Calculated properties

Cs2HOCl, (010) film, about 9 Å thick (on the ordered crystal's own axes) | HISS | IP: 6.27 eV
ZrSe2 in P-6m2, sheet, 3 layers | LDA | IP: 5.93 eV; vs measured: ZrSe2 (P-3m1): ionisation energy 6.12 eV (single crystal, (001) face, photoemission)
CaP4 in P21/c, (010) surface, 10.3 Å film | PBEsol | IP: 4.53 eV
cadmium(II) fluoride in P4_2/mnm, #136, (110)-oriented surface, d_slab = 10.8 Å | WC | IP: 7.89 eV; vs measured: CdF2 (Fm-3m): ionisation energy 11.7 eV (photoemission threshold, UPS)